Simulation summary

When K2TaO3(OH) (Cm) is calculated with r²SCAN, the bulk modulus K is 68 GPa.
We ran the RPA on formation and cohesion (on PBEsol's orbitals) on LaAl2Ge2 (P-3m1) and found that its energy of formation from the elements within the RPA is -0.53 eV per atom.
We ran PBE on MgOs3B4 (Cmcm) and found that its crystallographic density Dx is 12.45 g/cm³, its ΔE vs. competing phases is -7 meV/atom, its cohesive energy Ec is 6.69 eV per atom and its DOS(EF) is 0.33 per eV per atom.
We ran rev-vdW-DF2 on Ba3Au2O4Br2 (I4/mmm) and found that its V/N is 20.7 Å^3/atom.
We ran PBEsol+DMFT at 600 K, paramagnetic on defect chalcopyrite MnGa2Se4 and found that its maximum DMFT instantaneous local moment √⟨m_z²⟩ is 4.81 Bohr magnetons, its largest dynamically screened local magnetic moment along a single axis in the paramagnetic phase (DMFT) is 4.8 Bohr magnetons and its PM-phase electronic gap within DMFT is 2.0 eV. Experimentally, MnGa2Se4 (I-4) has a band gap of 2.5 eV (single crystal, 298 K, optical absorption edge).
When CsCu3O2 (P-3m1) is calculated with r²SCAN, the G is 10 GPa and the Young's modulus is 26 GPa.
We ran vdW-DF3-opt2 on Bi8Te3 (R-3m) and found that its V/N is 35.1 Å^3/atom.
We ran r²SCAN on Co5O8 (F-43m) and found that its crystallographic density Dx is 5.58 g/cm³, its ΔE vs. competing phases is 57 meV/atom, its cohesive energy Ec is 4.78 eV per atom and its DOS(EF) is 0.75 per eV per atom.
We ran r²SCAN on LuMnSn (P4/nmm) and found that its net spin moment is 0.00 μB/atom.
We ran r²SCAN on RbHo(SO4)2 (P-3m1) (remark: 4f moments left out) and found that its net spin moment is 0.00 μB/atom.
We ran HSE06 on CaLuO2(NO2) (Cmm2) and found that its net spin moment is 0.00 μB/atom.
When KMnO4 (Pnma) is calculated with r²SCAN, the V/N is 15.4 Å^3/atom. Measurements on it find a volume of 16.20 Å³/atom (diffraction).
We ran PBEsol, at 300 K with vibrations on ordered RaZr0.5Ti0.5O3 (Amm2) and found that its vibrationally corrected PBEsol equilibrium volume at room temperature is 14.49 Å^3/atom.
When CsCo(CO3)2 (R-3) is calculated with r²SCAN, the net spin moment is 0.00 μB/atom.
We ran r²SCAN on NiAs-type CoSb and found that its bulk modulus K is 146 GPa.
We ran r²SCAN+rVV10 on CsCu2GaSe3 (Ama2) and found that its V/N is 23.8 Å^3/atom.
We ran r²SCAN+rVV10 on NbBr4 (Cc) (ISPIN = 1) and found that its formation enthalpy is -1.01 eV per atom.
We ran r²SCAN+U on cubic perovskite TlMnCl3 and found that its net spin moment is 0.00 μB/atom.
When KTlMnCl6 (R3) is calculated with r²SCAN+U, the maximum on-site magnetic moment is 4.44 Bohr magnetons, the magnetic polarization J is 0.00 T and the E(lowest non-FM order) − E(FM) is -24.1 meV per magnetic atom.
When Cs2KBiF6 (I4/m) is calculated with r²SCAN+rVV10, the crystallographic density Dx is 4.89 g/cm³ and the cohesive energy Ec is 3.93 eV per atom.
When La2Co17 (R-3m) (transition: Curie) is calculated with PBE force theorem, Monte Carlo, the Curie temperature TC from force-theorem exchange parameters is 1181 K.
We ran r²SCAN on Cs2ThU3O12 (R-3m) and found that its formation enthalpy is -3.26 eV per atom.
When EuPdAu4 (R3m) is calculated with r²SCAN, the G is 40 GPa and the Young's modulus is 107 GPa.
When KAsF6 (P6_3mc) is calculated with PBE, the net spin moment is 0.00 μB/atom.